Simulation summary

PBEsol gives Ru7Rh3 (P-6m2, hexagonal) a lattice constant a of 2.694 Å, a lattice parameter c of 21.33 Å, a mass density of 12.59 g/cc and a mean distance to the closest neighbouring atom of 2.630 Å. revPBE gives HfMoN2 (P-6m2, hexagonal) (remark: doubtful) a ⟨v_F⟩ of 2.734 10⁵ m/s. PBEsol gives YScIn2N4 (R-3m, rhombohedral) ([11-20] axis strained uniaxially by -4.5%) a lowest optical phonon frequency at Γ (imaginary shown as negative) of 76.64 1/cm, a mean high-frequency relative permittivity of 8.935 and a direction-averaged n(0) of 2.989. PBEsol predicts that HfCo5NiGe6 (Cmm2, orthorhombic) (uniaxial [100] strain of +2.25%, laterally clamped) has a mean distance to the closest neighbouring atom of 2.432 Å, a shortest center-to-vertex distance in the Ge coordination polyhedron of 2.400 Å and a distance from Ge to its farthest first-shell neighbor of 2.648 Å. PBE gives CuAg2Sn (Fm-3m) a ΔE_f of 0.11 eV per atom. SevenNet-0 (machine-learned potential) gives Tl6Sb5Bi (P-4m2, tetragonal) ([100] axis strained uniaxially by -2%) an energy relative to the unstrained structure of 1.026 meV per atom and a uniaxial stress (tension positive) of -0.402 GPa. PBEsol predicts that Sc3InGa2N6 (P3m1) (-1.2% biaxial strain in the (0001) plane) has an ε_s of 41.7. PET-OMat-S (machine-learned potential) gives Sr4As3 (I-43d, cubic) a bulk modulus of 34 GPa. PBE0 gives ScZnInO4 (R3m, rhombohedral) (uniaxial [11-20] strain of -2.4%, laterally clamped) a calculated direct band gap of 4.283 eV. CHGNet 0.3.0 (machine-learned potential) gives an atomically thin sheet of MoSe2 (molybdenum diselenide) (biaxial strain ε_∥ = -0.5%) an energy relative to the unstrained structure of 0.699 meV per atom and an average in-plane stress σ_2D (+ tensile, − compressive) of -0.748 N/m. revTPSS gives Fe3Sn (Pm-3m, cubic) a volume of 13.3 Å³/atom. Measurements on Fe3Sn (P63/mmc) find a volume of 13.98 Å³/atom (diffraction). PBE gives Ga2AlN3 (P3m1, trigonal) (P3m1 site ordering, fraction of unlike pairs = 17%) (remark: doubtful: it includes the strain energy of another functional's geometry) a ΔE_f of -0.79 eV per atom. r2SCAN gives monoclinic nickel diphosphide (remark: without LO-TO splitting) a highest-frequency Γ mode without LO–TO splitting of 470 1/cm. PBE+D3(BJ) predicts that 1T-tantalum diselenide ((0001) biaxial strain, ε = -3%) has a lowest optical phonon frequency at Γ (imaginary shown as negative) of 157.2 1/cm. HSE06@PBE predicts that an atomically thin sheet of NbWReS6 (in-plane uniaxial ε = +0.5%, ⊥ shortest lattice translation) has a calculated direct band gap of 1.877 eV. PBE predicts that wurtzite gallium(III) arsenide (P6_3mc, hexagonal) ((0001) biaxial strain, ε = -1.2%) (remark: without LO-TO splitting) has a highest-frequency Γ mode without LO–TO splitting of 260 1/cm. Measurements on GaAs (P63mc) find a highest zone-centre phonon of 267 cm⁻¹ (nanostructure, Raman scattering at room temperature).